formula & space group & system & functional & calculated E_gap [eV] & lab value \\
\hline
trigonal HgZnSe2 & P3m1 & - & PW91 & 0.00 & - \\
ZnSiCl6 & - & sheet & LDA & 3.64 & - \\
rhombohedral KYS2 & R-3m & (11-20) facet, 8.1 Å thick film & PBE & 2.53 & KYS2 (R-3m): band gap = 4.01 eV (doped, band edge in photoluminescence excitation) \\
rhombohedral PbPTe3 & R-3 & atomically thin sheet, 2-layer stack & rSCAN & 1.22 & - \\